Calculated properties

rhombohedral AlLaO3, +3% biaxial strain in (11-20), no Poisson relaxation; HSE06@PBE; theoretical lowest direct bandgap: 5.366 eV; vs experimental value: unstrained AlLaO3 (perovskite, R-3c): band gap 5.6 eV
GeSiO4 (P63), at 3 GPa; WC; reciprocal of the direction-averaged inverse hole effective mass: 2.042 m_0
YAlN2 (R-3m); DFT (PBEsol); second-order elastic constant C13: 97.35 GPa; second-order elastic constant C33: 418.9 GPa; second-order elastic constant C44: 107.8 GPa
Ru2Pt (R32); vdW-DF; volume per atom: 15.0 Å³/atom
Au2Th (P6/mmm, No. 191), at p = 3 GPa; WC; theoretical electronic band gap: 0.00 eV
HfO8TiV2 (Cm, No. 8); hybrid DFT (HSE06); largest local spin magnetic moment μ_spin: 0.724 μ_B
Mn2FeSb (F-43m); DFT (LDA); volume per atom: 12.5 Å³/atom
GeMg4O8Si (P3m1, No. 156), under uniaxial strain of +0.8% in the [0001] direction; rev-vdW-DF2; theoretical lowest direct bandgap: 3.940 eV
Al2RuTiW (I4mm, No. 107); DFT (r2SCAN); theoretical electronic band gap: 0.00 eV
Nb2AsP (Pc), at 12 GPa; DFT (PBE); volume per atom: 15.8 Å³/atom
As2Mn2Sr (P-3m1, No. 164), FM ordering; hybrid DFT (HSE06); largest local spin magnetic moment μ_spin: 4.123 μ_B; vs experimental value: As2Mn2Sr (trigonal CaAl2Si2-type, P-3m1): ordered moment 3.6 μB (for Mn, neutron diffraction)
GaS3Zr2 (P-3m1, No. 164), at p = 0.5 GPa; DFT (PBE); density of electronic states g(E) within roughly 0.2 eV on either side of the Fermi level: 0.293 states/eV per atom
cubic O3Y2 (Ia-3, No. 206), under biaxial strain of -1% in the (001) plane; DFT (PBE); D_calc: 5.006 g cm⁻³; ⟨dNN⟩: 2.253 angstrom; minimum first-shell distance around O: 2.248 angstrom; largest O–ligand distance in the first coordination shell: 2.344 angstrom; strain perpendicular to the (001) plane: 0.979 %; vs experimental value: unstrained O3Y2 (cubic, Ia-3): density 5.03 g/cm³ (theoretical density)
rhombohedral FeLaO3, under biaxial strain of -3% in the (0001) plane; DFT (PBE); reciprocal of the direction-averaged inverse hole effective mass: 0.543 m_0; largest local spin magnetic moment μ_spin: 3.677 μ_B; strain energy: 23.85 meV atom⁻¹; mean in-plane stress σ∥ (positive = tensile): -10.35 GPa; vs experimental value: unstrained FeLaO3 (Pnma): ordered moment 3.77 μB (powder, for Fe, time-of-flight neutron diffraction)
α-quartz O2Si (P3121, No. 152), -1.5% biaxial strain in (0001), no Poisson relaxation; DFT (PBE) (remark: without LO-TO splitting); maximum zone-center phonon frequency (no LO-TO splitting): 1124 cm^-1; vs experimental value: unstrained O2Si (P3221): highest zone-centre phonon 1157 cm⁻¹ (1.5 K, infrared reflectivity fit)
Rb2Te (P63/mmc, No. 194), at p = 1.5 GPa; revPBE+D3(BJ); electron band mass: 0.24 m_0
N2O3Zr3 (Cmcm, No. 63), under uniaxial strain of +1% in the [001] direction; DFT (PBEsol); strain energy: 1.053 meV atom⁻¹; uniaxial tensile stress (negative in compression): 2.466 GPa
ordered CdS0.5Se0.5 (R-3m, No. 166), at p = 2 GPa; DFT (LDA); mean Fermi speed: 3.905 10⁵ m/s
ordered In0.4Sc0.6N (R-3m, No. 166); WC; theoretical electronic band gap: 0.62 eV
C4FeSc3 (Immm, No. 71); DFT (LDA); formation enthalpy: -0.59 eV/atom
Ga2AlInAs3Sb (Pmm2), -1.5% biaxial strain in the (010) plane; MACE-MPA-0 (machine-learned potential); volume per atom: 25.8 Å³/atom
Te2Ti, free-standing 2D crystal; MS2 (remark: doubtful); WF: 4.91 eV
CrFe2Ga4V9 (Pm, No. 6); DFT (PBE); formation enthalpy: -0.19 eV/atom
ordered Si0.375Ge0.625 (P-43m, No. 215), under biaxial strain of +0.5% in the (001) plane; Tersoff (force field); volume per atom: 21.7 Å³/atom